Computed values

## Na3Cu3P2 (space group R-3m), temperature: 300, doping: 20
a constant relaxation time in r2SCAN results
Seebeck coefficient with 10²⁰ electrons per cm³ at 300 K from the bands alone: -134 μV/K
Seebeck coefficient with 10²⁰ holes per cm³ at 300 K from the bands alone: 153 μV/K

## Zn14I2O21 (space group P-3)
r²SCAN results
volume: 10.7 Å³/atom

## cubic LiYAu4 (space group F-43m)
r²SCAN results
volume: 19.6 Å³/atom

## Zn2SeBr2 (space group Cmc21)
HSE06+D3 results
calculated least direct gap: 3.32 eV
density: 4.72 g/cm³
energy above competing phases: 11 meV/atom

## triclinic ZnMoO4·H2O (space group P-1)
GGA-PBEsol results
net moment: 0.00 μB/atom

## CuAu-type CuInS2
r2SCAN, quasi-harmonic to first order results
thermal expansion along c at 300 K by r2SCAN: 8.6 10⁻⁶/K

## monoclinic MgV2O6 (space group C2)
r2SCAN+rVV10 results
energy of formation: -2.62 eV/atom
experimental value: MgV2O6 (C2/m): formation enthalpy -526.19 kcal/mol (298 K)

## hexagonal BaAuGe (space group P-6m2)
linear response in PBEsol results
electron-phonon coupling λ: 1.12

## tetragonal Li2TlAlS4 (space group I-42m)
the Wannier-Mott model (on r2SCAN's masses and permittivity) results
radius of the exciton by the Wannier-Mott model: 12.7 Å
binding energy of the exciton by the Wannier-Mott model: 0.111 eV

## tetragonal GdY(PO4)2 (space group I-4m2)
r²SCAN results
remark: the magnetic order is undecided
largest atomic moment: 6.88 μB
magnetisation: 0.56 T
lead of parallel spins over the best other order: 0.0 meV per magnetic atom

## trigonal ScF2 (space group P-3m1)
r2SCAN+rVV10 results
energy of formation: -3.44 eV/atom

## cubic ScMg4Rh6P6 (space group Im-3m)
r²SCAN results
volume: 15.2 Å³/atom

## Tl2O3 (space group Pbcn)
r²SCAN results
bulk modulus: 142 GPa
experimental value: Tl2O3 (cubic bixbyite-type, Ia-3): bulk modulus 156 GPa (300 K, high-pressure angle-dispersive powder XRD)

## monoclinic K3VO(CO3)(O2)2 (space group Cm)
r²SCAN results
net moment: 0.00 μB/atom

## delafossite AgScO2 (space group R-3m)
r²SCAN results
electronic permittivity: 5.37
lowest optical vibration: 93 cm⁻¹
highest vibration at Γ, with the longitudinal shift: 687 cm⁻¹
largest principal refractive index: 2.35
largest principal Born charge of Sc: 4.29 e

## Sb2O2BrCl (space group P-1)
HSE results
calculated least direct gap: 3.49 eV

## orthorhombic RbTaB2O6 (space group Ima2)
r²SCAN results
energy of formation: -2.78 eV/atom

## tetragonal BaZnAsF (space group P4/nmm)
r2SCAN+rVV10 results
calculated least direct gap: 0.57 eV

## trigonal AlSiCN (space group P3m1)
r²SCAN results
highest zone-centre line's slope with pressure: 4.62 cm⁻¹ per GPa
highest zone-centre line's Grüneisen parameter: 1.25
highest Raman-active line's slope with pressure: 4.62 cm⁻¹ per GPa
least Grüneisen parameter of a zone-centre line above 50 cm⁻¹: 0.01
bulk modulus under hydrostatic pressure: 217 GPa
highest vibration at Γ, without the longitudinal shift: 801 cm⁻¹

## cubic FeSeS (space group P213)
r2SCAN, of the electrons alone results
refractive index: 4.064
birefringence: 0.000

## tetragonal SrLaSb (space group I4/mmm)
r2SCAN+rVV10 results
net moment: 0.24 μB/atom

## trigonal Ra2SrI6 (space group P-3m1)
r2SCAN+rVV10 results
static permittivity: 8.0

## hexagonal RbAlSi (space group P63/mmc)
r2SCAN+rVV10 results
density: 2.59 g/cm³
cohesive energy: 3.21 eV/atom

## tetragonal Li2CuSi2 (space group I41/amd)
r²SCAN results
highest vibration at Γ, without the longitudinal shift: 479 cm⁻¹
lowest optical vibration: 132 cm⁻¹
root-mean-square frequency of the vibrations: 308 cm⁻¹